DFT results

DFT-PBEsol run on Co2B in I4/mcm, Al substituting for B, 1 in 8 finished: near-Fermi-level density of states (DOS, window half-width ≈ 0.4 eV) = 1.085 states/eV per atom, spin polarisation of the electronic states near the Fermi level = -46.99 %, net μ_spin per cell = 14.33 Bohr magnetons, maximum spin magnetic moment on a single atom = 0.994 Bohr magnetons
DFT-r2SCAN run on SmCsSe2 in R-3m finished: average volume per atom = 34.7 Å³ per atom
LDA (VWN) run on YHfSb in P4/nmm finished: near-Fermi-level density of states (DOS, window half-width ≈ 0.2 eV) = 0.842 states/eV per atom
DFT-r2SCAN run on Cr3Au5 in Cmmm, Mo substitutional on Cr (Mo_Cr) (next to 8 Au and 4 Cr), 1 in 12 (remark: not the ground state; doubtful) finished: near-Fermi-level density of states (DOS, window half-width ≈ 0.4 eV) = 0.533 states/eV per atom, spin polarisation of the electronic states near the Fermi level = 35.89 %, net μ_spin per cell = 44.38 Bohr magnetons, maximum spin magnetic moment on a single atom = 3.965 Bohr magnetons
r²SCAN+D3(BJ)-ATM run on SeS in P2_12_12_1, N substitutional on S (N_S) (site 2 of 2), 1 in 16 finished: net μ_spin per cell = 1 Bohr magnetons, maximum spin magnetic moment on a single atom = 0.319 Bohr magnetons
N12-SX run on MgZnSSe in P6_3mc finished: theoretical bandgap = 3.19 eV
PET-OMat-S (machine-learned potential) run on SnSiGe2 in P3m1, neutral Ge-on-Si antisite defect (Ge_Si) (next to 1 Ge and 3 Si), 32-atom cell, from the pure elements finished: ΔE_f = -0.13 eV
DFT-r2SCAN run on B20 PdAl (110) surface, 6.9 Å film finished: average nearest-neighbor distance = 2.511 Å, slab thickness d between the centres of the outermost atoms = 6.130 Å, separation of the closest pair of atoms = 2.479 Å
DFT-PBEsol run on Fe5Co3 in Im-3m finished: formation energy from the elements = -0.03 eV/atom
DFT-r2SCAN run on Nb2Mo in I4/mmm, (100) surface, 8.0 Å film finished: surface energy per unit area = 2.92 J/m²
DFT-HSE06 run on MgTl2SiTe4 in I-42m finished: formation energy from the elements = -0.48 eV/atom
DFT-r2SCAN run on InAl2N3 in R3, neutral Al vacancy (V_Al) (site 2 of 2), 24-atom cell finished: mean outward relaxation of the nearest neighbours around the defect = 0.212 Å, maximum host-atom displacement = 0.354 Å
DFT-r2SCAN run on CaMgP (100) surface in I4/mmm, 4.1 Å film finished: average nearest-neighbor distance = 2.722 Å, slab thickness d between the centres of the outermost atoms = 3.283 Å, separation of the closest pair of atoms = 2.673 Å
SevenNet-0 (machine-learned potential) run on AuCoS2 in R-3m finished: c44 = 10.97 GPa, Voigt-Reuss-Hill Poisson ratio ν_VRH = 0.409, longitudinal sound speed in the polycrystalline material = 4.123 km/s, shear sound speed (polycrystalline) = 1.616 km/s, Debye temperature derived from elastic moduli = 209.4 K
EAM (force field) run on Ag7Al in I4/mmm (remark: without LO-TO splitting) finished: highest Γ-point phonon frequency = 223 cm-1
PET-OMAD-S (machine-learned potential) run on Au4Ag2Li2Cd in C2/m finished: shear sound speed (polycrystalline) = 1.557 km/s, Debye temperature derived from elastic moduli = 205.5 K
DFT-PBEsol run on Ba4CaTe5 (11-20) surface in R-3m, 7.2 Å film finished: valence band maximum below the vacuum level = 3.70 eV
r²SCAN+D3(BJ)-ATM run on α-PbO2-type SnO2 in Pbcn, Pd substituting for Sn, 1 in 8 finished: theoretical largest energy gap near the Fermi level = 1.823 eV, theoretical electronic gap between occupied and empty levels = 1.823 eV; vs measured: SnO2 (Pbcn): band gap 3.74 eV (film, optical transmission)
DFT-r2SCAN run on Sr2Zn6Ga3, (10-10) film, about 13 Å thick (on the ordered crystal's own axes), with Tl for the outermost Ga finished: electron work function = 3.36 eV
DFT-r2SCAN run on YSeF in P-6m2, As substitutional on Se (As_Se), 5.56% As finished: net μ_spin per cell = 1 Bohr magnetons
DFT (LDA) run on InAl2PSb2 in P3m1 finished: near-Fermi-level density of states (DOS, window half-width ≈ 0.2 eV) = 0.044 states/eV per atom, G_VRH = 29.94 GPa, Hill-averaged Young's modulus = 76.75 GPa, c11 = 100.6 GPa, c12 = 38.39 GPa, c13 = 33.09 GPa
DFT-r2SCAN run on VTa4NbC6 in P3m1, Ti substitutional on vanadium (Ti_V), 1 in 4 finished: near-Fermi-level density of states (DOS, window half-width ≈ 0.4 eV) = 0.327 states/eV per atom
DFT-HSE06 run on Lu2AlGaC2 in Pm finished: near-Fermi-level density of states (DOS, window half-width ≈ 0.4 eV) = 0.086 states/eV per atom, alloy formation enthalpy from the Cmcm parent compounds LuAlC and LuGaC = -4.726 meV/atom
DFT-HSE06 run on HfZr3S6 (010) surface in C2/m, 10.7 Å film finished: electron work function = 3.95 eV